| Compound | Space group | System | Method | Result | lab value |
|---|---|---|---|---|---|
| YFe2P2 | I4/mmm | on the lattice of YRu2P2 | r2SCAN | softest optical mode frequency at q = 0 (negative if unstable) 113.2 cm^-1 | - |
| GaBiSe | P2$_{1}$/m, no. 11 | in the unit cell of AlBiSe | rVV10 | softest optical mode frequency at q = 0 (negative if unstable) 37.24 cm^-1 | - |
| calcite-type MgCO$_{3}$ | - | uniaxially strained by -4.5% along [1$\bar{1}$00] | PBEsol | softest optical mode frequency at q = 0 (negative if unstable) 199.1 cm^-1; lattice thermal conductivity at 300 K, averaged over x, y and z 15.52 W/mK; average lattice thermal conductivity of the isotopically pure crystal at 300 K 15.79 W/mK | MgCO3 (R-3c): thermal conductivity 7.95 W/(m K) (polycrystal, 99% dense, 308 K, measured on a machined disk) |
| TiPtCu$_{4}$ | F$\bar{4}$3m, no. 216 | under +1.5% shear between [110] and [001] | PET-OMat-S (machine-learned potential) | softest optical mode frequency at q = 0 (negative if unstable) 70.24 cm^-1 | - |
| LiZrRhSn | F$\bar{4}$3m, no. 216 | - | PBEsol | softest optical mode frequency at q = 0 (negative if unstable) 171.7 cm^-1; ⟨ε$_{∞}$⟩ 17.98; lattice thermal conductivity at 300 K, averaged over x, y and z 14.79 W/mK; average lattice thermal conductivity of the isotopically pure crystal at 300 K 16.16 W/mK; n$_{avg}$ (long-wavelength limit, mean over directions) 4.241; optical anisotropy Δn (n$_{e}$ − n$_{o}$) 0.000 | - |
| SrPdH6 | R-3m | -2.25% uniaxial strain along [0001] | r2SCAN | softest optical mode frequency at q = 0 (negative if unstable) 89.81 cm^-1; ⟨ε$_{∞}$⟩ 4.935; n$_{avg}$ (long-wavelength limit, mean over directions) 2.221; optical anisotropy Δn (n$_{e}$ − n$_{o}$) 0.066 | - |
| Rb$_{3}$AuCl$_{2}$ | Immm, no. 71 | - | SG4 | softest optical mode frequency at q = 0 (negative if unstable) 37.64 cm^-1 | - |
| K4Na2AsP | P-6m2 | - | PET-OMat-S+D3(BJ) (machine-learned potential) | softest optical mode frequency at q = 0 (negative if unstable) 60.26 cm^-1 | - |
| Cu2NiPt | P4/mmm | on the lattice of Cu2NiCo | PBEsol | softest optical mode frequency at q = 0 (negative if unstable) 173.5 cm^-1 | - |
| YTaAs | I4/mmm, no. 139 | (001) plane strained biaxially by +2.25% | HSEsol | softest optical mode frequency at q = 0 (negative if unstable) 123.1 cm^-1 | - |
| AlCl3 | R-3 | at 6 GPa | vdW-DF2 | softest optical mode frequency at q = 0 (negative if unstable) 134.8 cm^-1 | - |
| Ga$_{3}$AlN$_{2}$Sb$_{2}$ | R3m, no. 160 | - | PBEsol | softest optical mode frequency at q = 0 (negative if unstable) -29.86 cm^-1 | - |
| V$_{2}$Pt$_{3}$ | I4/mmm, no. 139 | - | HSE06 | softest optical mode frequency at q = 0 (negative if unstable) 71.42 cm^-1 | - |
| ZrRh$_{2}$Li | P4/mmm, no. 123 | - | HSE12 | softest optical mode frequency at q = 0 (negative if unstable) 132.2 cm^-1 | - |
| NaTlAg$_{2}$Te$_{2}$ | P$\bar{3}$m1, no. 164 | - | PET-OMAD-S (machine-learned potential) | softest optical mode frequency at q = 0 (negative if unstable) -25.92 cm^-1 | - |
| Lu$_{2}$AsBi | R$\bar{3}$m, no. 166 | - | MACE-MPA-0 (machine-learned potential) | softest optical mode frequency at q = 0 (negative if unstable) 84.79 cm^-1 | - |